Computed values

## Ga₂CO in P3m1
PBE+D3(BJ) results
computed electronic band gap: 0.0 eV

## PtAl₂Th in Cmcm
r²SCAN+SOC results
remark: doubtful: the cell and its end members may not have kept one structure
enthalpy of mixing ΔH_mix from the P63/mmc end members ThPt₃ and ThAl₃: -227.6 meV atom⁻¹

## LiAgCl₂ (101̄0) in R3̄m, 7.5 Å thick layer
DFT-r2SCAN results
γ_surf: 0.3 J m-2

## CdKSb in P4/nmm, Vac_K× center, supercell size: 24 atoms, reference: pure elements
DFT-PBEsol results
E_f: 1.6 eV

## Pd₂CoTi₃Ge₃ (110) in Amm2, 7.1 Å thick layer
DFT-PBE results
γ_surf: 1.8 J m-2

## SnCSi22 in P1
GFN1-xTB (tight binding) results
remark: doubtful
average electron effective mass: 0.41 m_0

## CuCa₂ (010) in Pnma, 6.2 Å thick layer
DFT-r2SCAN results
computed electronic band gap: 0.0 eV

## La2Al2I in P63/mmc, (11-20) surface, 4.4 Å film
DFT-PBEsol results
DOS within ~0.2 eV of EF: 1.081 states/eV per atom

## ordered Ge₀.₇₅Si₀.₂₅ in C2/m
DFT-r2SCAN results
smallest separation between two non-hydrogen atoms: 2.354 Å

## M'-yttrium orthotantalate, Taᵢ× center, 24 atoms per supercell
HSE06@PBE results
computed largest Eg near the Fermi energy: 3.507 eV
computed E_LUMO − E_HOMO: 0.937 eV
net magnetic moment of the simulation cell (spin only): 0.988 μB
maximum atom-resolved spin moment: 0.350 μB
experiment: YTaO4 (P2/c): optical gap = 5.1 eV (at an unstated temperature, from absorption and luminescence, on a powder)

## V₂Ta in I4₁/amd, -1.5% biaxial strain in the (001) plane
DFT-PBEsol results
remark: doubtful: the average over energy may be far from the value at the Fermi level itself, and can even change the other way
DOS within ~0.4 eV of EF: 0.992 states/eV per atom

## ZnSiCS in R3m
PET-OMat-S (machine-learned potential) results
Hill-averaged shear modulus GH: 88.57 GPa
VRH-averaged elastic modulus E: 214.8 GPa
stiffness matrix element C11: 252.0 GPa
stiffness matrix element C12: 55.57 GPa
stiffness matrix element C13: 45.55 GPa
stiffness matrix element C33: 331.0 GPa

## Ga2TeSe in P63mc
rev-vdW-DF2 results
mean atomic volume: 28 Å³ per atom

## 6H-ZnS in P63mc, (10-10) surface, 10.8 Å film
MACE-MPA-0 (machine-learned potential) results
γ_surf: 0.8 J m-2

## GeSe, Sb substituting for Ge in a sheet, 1 in 16
DFT-PBEsol results
work function Φ: 3.6 eV

## sulvanite-type copper tantalum selenide in P4̄3m, Vac_Se× center, supercell size: 32 atoms, reference: pure elements
DFT-PBEsol results
remark: doubtful: it includes the strain energy of another functional's geometry
E_f: 4.1 eV